{"formula": "Ag2PbO2", "sg": "C2/c, #15", "case": "+2.4% biaxial strain in (010), no Poisson relaxation", "xc": "DD-PBE0", "theoretical energy band gap [eV]": 2.5}
{"formula": "Sn3CGe2", "sg": "I-4m2, #119", "xc": "MACE-MPA-0 (machine-learned potential)", "formation energy per atom [eV atom⁻¹]": 0.4}
{"formula": "SrCuO6I", "sg": "P312, #149", "xc": "AM05", "remark": "doubtful", "lowest zone-centre optic mode frequency (negative when imaginary) [1/cm]": 49.03}
{"formula": "Ti2Cu", "sg": "P2_1/m, #11", "xc": "r2SCAN", "lowest zone-centre optic mode frequency (negative when imaginary) [1/cm]": 72.09}
{"formula": "CsBrF2", "sg": "Pnnm, #58", "xc": "PBEsol", "⟨ε∞⟩": 2.380, "polarization-averaged long-wavelength refractive index": 1.543}
{"formula": "MgCdI2", "sg": "P63/mmc", "xc": "PBEsol", "remark": "without LO-TO splitting", "maximum zone-center phonon frequency (no LO-TO splitting) [1/cm]": 298}
{"formula": "Mg5Se2Te3", "sg": "I-4m2, #119", "case": "uniaxial strain ∥ [001]: +0.8%", "xc": "PBEsol", "remark": "without LO-TO splitting", "maximum zone-center phonon frequency (no LO-TO splitting) [1/cm]": 298}
{"formula": "WRh", "sg": "P4/mmm", "xc": "PET-OMAD-S (machine-learned potential)", "remark": "without LO-TO splitting", "maximum zone-center phonon frequency (no LO-TO splitting) [1/cm]": 189}
{"formula": "Ga5N3P2", "sg": "R-3m", "xc": "PET-OMAD-S (machine-learned potential)", "GH [GPa]": 54.61, "modulus of elasticity (Hill average) [GPa]": 145.8, "second-order elastic constant C11 [GPa]": 206.9, "second-order elastic constant C12 [GPa]": 139.5, "second-order elastic constant C13 [GPa]": 90.33, "second-order elastic constant C33 [GPa]": 269.6}
{"formula": "InAlPSb", "sg": "P3m1, #156", "xc": "PBEsol", "second-order elastic constant C44 [GPa]": 22.64, "Poisson's ratio (Hill)": 0.290, "HV (empirical estimate) [GPa]": 4.340, "longitudinal sound speed in the polycrystalline material [km/s]": 4.644, "transverse wave speed cT in a polycrystalline solid [km/s]": 2.526, "Debye temperature derived from elastic moduli [K]": 279.1}
{"formula": "AlB3N4", "sg": "P-4m2, #115", "case": "uniaxial strain ∥ [110]: +1.5%", "xc": "GFN1-xTB (tight binding)", "theoretical energy band gap [eV]": 2.2}
{"formula": "TiRh2", "sg": "Cmmm, #65", "xc": "r2SCAN", "formation energy per atom [eV atom⁻¹]": -0.8}
{"formula": "CsGaSe2", "sg": "C2/c, #15", "xc": "PET-OMat-S+D3(BJ) (machine-learned potential)", "cell volume per atom [Å3/atom]": 34}
{"formula": "HfAlSi", "sg": "Fdd2, #43", "xc": "PBEsol", "formation energy per atom [eV atom⁻¹]": -0.4}
{"formula": "NbMoSi4", "sg": "C2/m, #12", "case": "under 3 GPa", "xc": "HSE06", "DOS near EF (about ±0.2 eV) [states/eV per atom]": 0.223}
{"formula": "BeMg3O4", "sg": "I-42m, #121", "xc": "r2SCAN+D3(BJ)", "lowest zone-centre optic mode frequency (negative when imaginary) [1/cm]": 281.7, "⟨ε∞⟩": 2.897, "polarization-averaged long-wavelength refractive index": 1.702, "ne − no": 0.011}
{"formula": "Pt4AgCu5", "sg": "Pmmm, #47", "xc": "r2SCAN", "DOS near EF (about ±0.4 eV) [states/eV per atom]": 0.748}
{"formula": "Nb2Al3", "sg": "P4/m, #83", "xc": "PBEsol", "DOS near EF (about ±0.2 eV) [states/eV per atom]": 0.500}
{"formula": "InCuSb2", "sg": "P2/m", "case": "on the lattice of InAuSb2", "xc": "PBEsol", "DOS near EF (about ±0.2 eV) [states/eV per atom]": 0.501, "ħω_p (directional average) [eV]": 6.404, "bulk resistivity × MFP, directional mean [10⁻¹⁶ Ω m²]": 11.27}
{"formula": "TiZrGe2As2", "sg": "P4mm, #99", "xc": "HSE06", "DOS near EF (about ±0.2 eV) [states/eV per atom]": 0.287, "GH [GPa]": 83.77, "modulus of elasticity (Hill average) [GPa]": 204.8, "second-order elastic constant C11 [GPa]": 230.6, "second-order elastic constant C12 [GPa]": 78.71, "second-order elastic constant C13 [GPa]": 58.61}
{"formula": "RuIr2Zn6Pd3", "sg": "Cmmm", "xc": "PET-MAD-S 1.6 (machine-learned potential)", "Debye temperature derived from elastic moduli [K]": 308.3}
{"formula": "IrRh2Al3", "sg": "P4/mmm", "xc": "r2SCAN", "mass per unit volume [g/cm^3]": 9.991, "mean nearest-neighbour distance [angstrom]": 2.579, "a [angstrom]": 2.981, "c-axis lattice parameter [angstrom]": 8.956, "average of the 8 shortest interatomic distances from the Ir site [angstrom]": 2.595}
{"formula": "A15 Mo3Sn", "sg": "Pm-3n, #223", "case": "under biaxial strain of -1.6% in the (110) plane", "xc": "HISS", "cell volume per atom [Å3/atom]": 16}
{"formula": "Cd2Si", "sg": "Fm-3m", "xc": "vdW-DF2", "cell volume per atom [Å3/atom]": 26}
{"formula": "marcasite-type FeSe2", "sg": "Pnnm", "case": "at 4 GPa", "xc": "PET-OMAD-S (machine-learned potential)", "cell volume per atom [Å3/atom]": 15, "experiment": "FeSe2 (Pnnm) at ambient pressure: volume = 16.52 Å³/atom (198 K, diffraction)"}
{"formula": "CdHgZn3S5", "sg": "R3m, #160", "xc": "PBEsol", "lowest zone-centre optic mode frequency (negative when imaginary) [1/cm]": 25.62}
{"formula": "Mo3V", "sg": "Cmcm, #63", "xc": "r2SCAN", "electron-phonon interaction constant lambda": 0.254, "electron mean free path at room temperature [nm]": 16.50}
{"formula": "Pd3Zn", "sg": "Pm-3m, #221", "case": "under biaxial strain of -1.5% in the (001) plane", "xc": "PET-OMAD-S (machine-learned potential)", "lowest zone-centre optic mode frequency (negative when imaginary) [1/cm]": 131.0}
{"formula": "3R-WS2", "sg": "R3m, #160", "xc": "MACE-MPA-0+D3(BJ) (machine-learned potential)", "lowest zone-centre optic mode frequency (negative when imaginary) [1/cm]": 276.2}
{"formula": "Ba2RuAgC", "sg": "P4/mmm, #123", "xc": "PBEsol+DMFT", "maximum PM-phase persistent d-shell moment [Bohr magnetons]": 0.191, "maximum equal-time d-shell moment [Bohr magnetons]": 1.428, "quasiparticle mass enhancement factor m*/mb": 1.124}
{"formula": "ZrSn2S5Se", "sg": "P3m1, #156", "xc": "HSE06+D3(BJ)", "cell volume per atom [Å3/atom]": 22}
{"formula": "AgIn2AlF6", "sg": "Fm-3m, #225", "xc": "r2SCAN", "cell volume per atom [Å3/atom]": 15}